Task: estimate the r2SCAN result for Ga on the Al site in tetragonal Y2Co3AlGe4 (P-4m2) (1 of 4 replaced) (remark: doubtful: the cells may be in different spin or electronic states, so their differences needn't come from the stated change).
Answer: a-axis length 4.037 Å, c-axis length 10.06 Å and relative change in volume per atom 0.709 %

Task: estimate the r2SCAN result for Cu5Si (P-62m).
Answer: a-axis length 4.404 Å and c-axis length 4.113 Å

Task: estimate the r2SCAN result for Sn on the Zr site in trigonal YZr2N3 (P-3m1) (1 of 8 replaced).
Answer: a-axis length 3.337 Å, c-axis length 8.139 Å, average distance from the dopant site to its 6 nearest neighbors 2.432 Å and relative change in volume per atom 2.410 %

Q: What does r2SCAN give for Ti on the Sc site (site 2 of 2) in tetragonal Sc4GaN5 (I4/mmm) (1 of 20 replaced)?
A: The a-axis length is 3.155 Å, the c-axis length is 22.19 Å, the average distance from the dopant site to its 6 nearest neighbors is 2.154 Å and the relative change in volume per atom is -0.745 %.

Task: estimate the r2SCAN result for rhombohedral Mg2Sc2Ag3 (R-3m).
Answer: a-axis length 4.825 Å and c-axis length 21.36 Å

Q: What does HSE06 give for Te on the Hg site in wurtz-stannite Cu2HgSiS4 (1 of 4 replaced)?
A: The a-axis length is 7.694 Å, the unit-cell parameter b is 6.477 Å, the c-axis length is 6.388 Å, the average distance from the dopant site to its 4 nearest neighbors is 2.707 Å and the relative change in volume per atom is 1.800 %.

Q: What does r2SCAN give for Mn substituting for Pd in PdAl2 (Fm-3m) (1 in 16)?
A: The a-axis length is 5.906 Å, the average distance from the dopant site to its 8 nearest neighbors is 2.573 Å and the relative change in volume per atom is 0.205 %.

Task: estimate the r2SCAN result for monoclinic Al2B3P4As (Cm).
Answer: a-axis length 6.019 Å, unit-cell parameter b 3.476 Å, c-axis length 14.81 Å, crystal density 3.084 g/cc, mean nearest-neighbor separation 2.091 Å and average distance between B and its 4 nearest neighbours 2.074 Å

Q: What does r2SCAN give for O on the N site in trigonal HfZrN (P3m1) (1 of 9 replaced)?
A: The a-axis length is 3.255 Å, the c-axis length is 5.206 Å, the average distance from the dopant site to its 6 nearest neighbors is 2.305 Å and the relative change in volume per atom is -0.247 %.

Q: What does r²SCAN+rVV10 give for Ag on the Sn site (site 1 of 2) in rhombohedral SnS2 (tin disulfide) (R-3m) (1 of 12 replaced)?
A: The a-axis length is 3.655 Å, the c-axis length is 53.41 Å, the average distance from the dopant site to its 6 nearest neighbors is 2.530 Å and the relative change in volume per atom is -0.819 %.

Task: estimate the r2SCAN result for monoclinic Nb5SiAs2 (C2/c).
Answer: a-axis length 11.31 Å, unit-cell parameter b 10.08 Å and c-axis length 5.124 Å

Task: estimate the r2SCAN result for HgWO4 (C2/c).
Answer: a-axis length 11.38 Å, unit-cell parameter b 6.070 Å and c-axis length 5.146 Å
In experiments on it, a = 11.361, b = 6.013, c = 5.148 Å (neutron powder diffraction, on the paper's own axes).